Calculated properties

Q: What does r²SCAN give for AlIrAgCu [P3m1]?
A: The ΔEf is -0.14 eV per atom.

Q: What does r2SCAN+SOC give for LaGa2 [P6/mmm]?
A: The ΔEf is -0.82 eV per atom.
As measured, it has a formation enthalpy of -208 kJ/mol, or -0.717 eV per atom (give or take 0.025, by direct synthesis calorimetry).

Q: What does PBEsol give for half-Heusler NbFeSb?
A: The ΔEf is -0.42 eV per atom.

Task: estimate the PBEsol result for MgAlSi [P4/nmm].
Answer: ΔEf -0.04 eV per atom

Task: estimate the PBEsol result for Al3PSb2 [P3m1].
Answer: ΔEf -0.19 eV per atom

Task: estimate the PBEsol result for PdAuSnSb [P3m1].
Answer: ΔEf -0.33 eV per atom

Task: estimate the PBEsol result for Ru2Al3 [I4/mmm].
Answer: ΔEf -0.68 eV per atom

Task: estimate the PBEsol result for NaZnF3 [Pm-3m].
Answer: ΔEf -2.43 eV per atom
When NaZnF3 (Pnma) is measured, the formation enthalpy is -1344 kJ/mol (powder, 298 K, solution calorimetry in nitric acid).

Task: estimate the LDA result for BaMg2Sb2 [P-3m1].
Answer: ΔEf -0.84 eV per atom

Task: estimate the r²SCAN result for RuIrGeSi [P4mm].
Answer: ΔEf -0.27 eV per atom

Task: estimate the PET-OMAD-S (machine-learned potential) result for WRuSi [F-43m].
Answer: ΔEf -0.11 eV per atom

Q: What does PET-OMAD-S (machine-learned potential) give for ordered Ta0.5Nb0.5Mo [Cmm2]?
A: The ΔEf is -0.04 eV per atom.

Task: estimate the LDA result for ordered Ba0.5Sr0.5Al4 [Cmmm].
Answer: ΔEf -0.26 eV per atom

Task: estimate the PBE+D3(BJ) result for HfSeTe [R3m].
Answer: ΔEf -0.92 eV per atom

Q: What does PW91 give for AuSn2 [Fm-3m]?
A: The ΔEf is -0.11 eV per atom.
Measurements on AuSn2 (ε, Pbca) find a formation enthalpy of -42.43 kJ/mol (273 K).

Q: What does PBEsol give for rosiaite-type CaSb2O6?
A: The ΔEf is -2.01 eV per atom.